{"compound": "orthorhombic Cu₃LaBa₂O₇", "method": "vdW-DF2", "heat of formation [eV per atom]": -2.24}
{"compound": "monoclinic ordered WS₁.₂₅Se₀.₇₅", "space_group": "Pm", "system": "Pm order with 55% unlike pairs", "method": "PBE+D3(BJ)", "heat of formation [eV per atom]": -0.80}
{"compound": "orthorhombic CrSBr", "space_group": "Pmmn", "method": "DFT-PBE", "remark": "doubtful: it includes the strain energy of another functional's geometry", "heat of formation [eV per atom]": -0.93}
{"compound": "Ga2BAsSb2", "space_group": "P3m1", "method": "PBEsol+D3(BJ)", "remark": "doubtful: it includes the strain energy of another functional's geometry", "heat of formation [eV per atom]": 0.11}
{"compound": "orthorhombic aluminum gallium phosphide Al₂GaP₃", "space_group": "Imm2", "method": "PET-MAD-S 1.6 (machine-learned potential)", "heat of formation [eV per atom]": -0.66}
{"compound": "A15 Mo₃Si", "expt.": "formation enthalpy = -118.4 kJ/mol (298 K, thermochemical tables)", "method": "DFT-PBE", "remark": "doubtful: it includes the strain energy of another functional's geometry", "heat of formation [eV per atom]": -0.31}
{"compound": "rock-salt LaTe", "space_group": "Fm3̄m", "expt.": "formation enthalpy = -279.2 kJ/mol, or -1.447 eV/atom (298 K, Knudsen effusion mass spectrometry)", "method": "DFT-PBE", "heat of formation [eV per atom]": -1.57}
{"compound": "Mo3ReS4Se4", "space_group": "P3m1", "method": "DFT (LDA)", "remark": "doubtful: it includes the strain energy of another functional's geometry", "heat of formation [eV per atom]": -0.75}
{"compound": "cubic iron nitride Fe₄N", "space_group": "Pm3̄m", "expt.": "formation enthalpy = -2.55 kcal/mol (298 K)", "method": "DFT-r2SCAN", "remark": "doubtful: it includes the strain energy of another functional's geometry", "heat of formation [eV per atom]": -0.02}
{"compound": "hexagonal ordered Ta₀.₅Nb₀.₅P", "space_group": "P6̄m2", "method": "WC", "remark": "doubtful: it includes the strain energy of another functional's geometry", "heat of formation [eV per atom]": -0.76}
{"compound": "cubic lead zirconium hafnium oxide Pb₂ZrHfO₆", "space_group": "Fm3̄m", "method": "LAK", "remark": "doubtful: it includes the strain energy of another functional's geometry", "heat of formation [eV per atom]": -2.87}
{"compound": "spinel Ga₂CdO₄", "expt.": "formation enthalpy = -324.1 kcal/mol (298 K)", "method": "WC", "remark": "doubtful: it includes the strain energy of another functional's geometry", "heat of formation [eV per atom]": -1.75}
{"compound": "hexagonal ordered GaSe₀.₅S₀.₅", "space_group": "P6̄m2", "method": "PET-MAD-S 1.6+D3(BJ) (machine-learned potential)", "heat of formation [eV per atom]": -0.76}
{"compound": "Cd2HgS2Se", "space_group": "Imm2", "method": "PET-OMat-S (machine-learned potential)", "heat of formation [eV per atom]": -0.47}
{"compound": "monoclinic ordered Sn₀.₅Si₀.₅O₂", "space_group": "C2", "method": "MS2", "remark": "doubtful: it includes the strain energy of another functional's geometry", "heat of formation [eV per atom]": -2.00}
{"compound": "Cs2Au2I3Cl3", "space_group": "Fmm2", "method": "DFT-PBE", "heat of formation [eV per atom]": -0.98}
{"compound": "rhombohedral ScInB₂S₆", "space_group": "R3̄", "method": "PET-OMat-S+D3(BJ) (machine-learned potential)", "heat of formation [eV per atom]": -0.86}
{"compound": "rhombohedral Fe₃SbO₇", "space_group": "R3m", "method": "DFT-PBE", "heat of formation [eV per atom]": -1.06}
{"compound": "monoclinic ordered Ta₀.₅Nb₀.₅Al₃", "space_group": "C2/m", "method": "DFT-PBE", "remark": "doubtful: it includes the strain energy of another functional's geometry", "heat of formation [eV per atom]": -0.37}
{"compound": "orthorhombic calcium lead zirconium oxide CaPbZr₂O₆", "space_group": "Pmm2", "method": "DFT-r2SCAN", "heat of formation [eV per atom]": -3.09}
{"compound": "orthorhombic iridium nickel germanide IrNiGe₂", "space_group": "Pmn2₁", "method": "DFT-PBE", "heat of formation [eV per atom]": -0.27}
{"compound": "trigonal intermetallic MoRu₂Ni₂Al₄", "space_group": "P3m1", "method": "PET-OMat-S (machine-learned potential)", "heat of formation [eV per atom]": -0.07}
{"compound": "orthorhombic scandium lead tantalum oxide ScPb₂TaO₆", "space_group": "Pmm2", "method": "SevenNet-l3i5 (machine-learned potential)", "heat of formation [eV per atom]": -2.35}
{"compound": "rutile TiO₂", "expt.": "formation enthalpy = -225 kcal/mol, or -3.252 eV/atom (rutile, 298 K)", "method": "DFT (LDA)", "remark": "doubtful: it includes the strain energy of another functional's geometry", "heat of formation [eV per atom]": -3.42}
{"compound": "ZrSi5N8", "space_group": "Pm", "method": "PET-OMAD-S+D3(BJ) (machine-learned potential)", "heat of formation [eV per atom]": -1.24}
{"compound": "TiTaC2", "space_group": "P4/mmm", "method": "DFT (LDA)", "remark": "doubtful: it includes the strain energy of another functional's geometry", "heat of formation [eV per atom]": -0.88}
{"compound": "monoclinic bismuth indium sulfide BiInS₃", "space_group": "P2₁/m", "method": "AM05", "remark": "doubtful: it includes the strain energy of another functional's geometry", "heat of formation [eV per atom]": -0.46}
{"compound": "tetragonal niobium oxide NbO₂", "space_group": "I4₁/a", "expt.": "NbO2 (deformed rutile, I41/a): formation enthalpy = -187.8 kcal/mol (298.15 K, third-law analysis of data at 1100-1300 K, equilibrium with Nb)", "method": "DFT-PBE", "remark": "doubtful: it includes the strain energy of another functional's geometry", "heat of formation [eV per atom]": -2.51}
{"compound": "CaC₂-III", "space_group": "C2/m", "expt.": "CaC2 (I4/mmm): formation enthalpy = -0.217 eV/atom (298 K)", "method": "PET-OMat-S (machine-learned potential)", "heat of formation [eV per atom]": -0.08}
{"compound": "orthorhombic zirconium tungsten oxide ZrWO₅", "space_group": "Pmc2₁", "method": "r²SCAN+rVV10", "remark": "doubtful: it includes the strain energy of another functional's geometry", "heat of formation [eV per atom]": -2.65}
{"compound": "rhombohedral lithium indium sulfide LiInS₂", "space_group": "R3m", "method": "DFT-PBE", "heat of formation [eV per atom]": -0.86}
{"compound": "monoclinic lithium hafnium selenide Li₆Hf₂Se₇", "space_group": "C2/c", "method": "SevenNet-0 (machine-learned potential)", "heat of formation [eV per atom]": -1.27}